crystal & symmetry & system & measured & method & remark & calculated min. direct gap [eV] \\
\hline
Al2AsSb & R3m & +1% uniaxial strain along [11-20] & - & PBE0 & - & 1.677 \\
CdZn3S4 & P3m1 & - & Cd0.25Zn0.75S (alloy, P63mc): band gap = 3.2 eV (film, optical absorption) & PBE+D3 & - & 1.531 \\
LiNbO3-type magnesium metastannate & - & -3% [0001] uniaxial strain, lateral dimensions fixed & - & PBE0@PBE & - & 4.990 \\
orthorhombic tridymite (silicon dioxide) & C222$_{1}$, No. 20 & uniaxial strain ∥ [100]: -0.75% & unstrained SiO2 (P42/mnm): optical gap = 8.75 eV (single crystal, 290 K, optical absorption threshold) & HSE06@PBE & - & 7.377 \\
MgZn2O3 & P-3m1 & at 12 GPa & MgZn2O3 (alloy, P63mc): band gap = 3.99 eV (film, optical transmission) & HSEsol & - & 3.822 \\
Ga3AlN4 & Pm & - & Ga3AlN4 (alloy, P63mc): band gap = 3.95 eV (film, 106 nm, 300 K, spectroscopic ellipsometry) & HSE06@PBE & - & 3.744 \\
lithium strontium aluminum telluride (Li$_{3}$SrAlTe$_{4}$) & P$\bar{4}$3m, No. 215 & (001) in-plane biaxial strain of +1% & - & r2SCAN & - & 1.867 \\
gallium aluminum indium nitride (Ga$_{3}$AlIn$_{2}$N$_{6}$) & P31m, No. 157 & uniaxial strain ∥ [1$\bar{1}$00]: +3% & - & r2SCAN & - & 1.529 \\
GeSi$_{2}$ & C2/m, No. 12 & uniaxial strain ∥ [100]: +1.5% & - & GFN1-xTB (tight binding) & doubtful: the gap is so narrow that the bands may be crossed or inverted & 0.087 \\
willemite-II silicon nitride & I$\bar{4}$3d, No. 220 & (001) in-plane biaxial strain of -1% & unstrained Si3N4 (Fd-3m): band gap = 4.85 eV (powder, soft X-ray emission and absorption) & SCAN & - & 4.873 \\
HfSiO4 & R-3m & - & - & PBEsol & - & 1.723 \\
aluminum gallium nitride (AlGaN$_{2}$) & Pmma, No. 51 & - & - & HSE06@PBE & - & 3.083 \\